When RuCo2Ni in Cm is calculated with r2SCAN, the total magnetic moment per atom is 1.25 μ_B/atom. We ran r2SCAN+D3(BJ) on AgGaSe2 in Ibam and found that its atomic volume is 22.7 Å³/atom. In the lab, AgGaSe2 (I-42d) shows a volume of 24.42 Å³/atom (diffraction). We ran r2SCAN on As4Hg2SiSn in Aem2, No. 39 (remark: doubtful: it includes the strain energy of another functional's geometry) and found that its enthalpy of formation is 0.01 eV atom⁻¹. We ran PBEsol+DMFT on Mn2Ni3Pt2V3 in P4/mmm, No. 123 and found that its largest screened d-shell local moment in the paramagnetic phase is 3.435 μB and its largest instantaneous d-electron local moment is 3.622 μB. When Co2Fe6Mn3Ni4 in P-1, No. 2 is calculated with PET-OMat-S (machine-learned potential), the enthalpy of formation is 0.03 eV atom⁻¹. When Au5Hf3 in P4/mmm, No. 123 is calculated with PET-OMat-S (machine-learned potential), the atomic volume is 19.0 Å³/atom. When Pd3Cd in Pm-3m is calculated with BEEF-vdW, the DOS within ~0.2 eV of EF is 1.062 states/eV per atom, the mean Fermi speed is 3.470 10⁵ m/s, the shear modulus (VRH average) is 31.16 GPa, the Young's modulus (Voigt–Reuss–Hill average) is 86.05 GPa, the elastic modulus C11 is 137.7 GPa and the elastic modulus C12 is 111.7 GPa. We ran SevenNet-0 (machine-learned potential) on chalcopyrite ZnGeAs2 in I-42d and found that its atomic volume is 23.5 Å³/atom. Measurements on it find a volume of 22.40 Å³/atom (diffraction). We ran AM05 on CaO4Se in I41/a, No. 88 (on the lattice of CaMoO4) (remark: doubtful) and found that its directional harmonic mean hole mass ⟨1/mh*⟩⁻¹ is 5.998 m0. When C16H6Cl2N4 in P21/c, No. 14 is calculated with mBEEF, the calculated band gap is 1.69 eV. When In3S4SbTe2 in Cm, No. 8 (-0.8% uniaxial strain along [001]) is calculated with r2SCAN, the atomic volume is 32.7 Å³/atom. We ran r2SCAN on AlCr8 in C2/m, No. 12 (on the lattice of V8Al) and found that its mean nearest-neighbour distance is 2.493 Å and its mean distance d_avg of the 14 nearest atoms from the Cr site is 2.767 Å.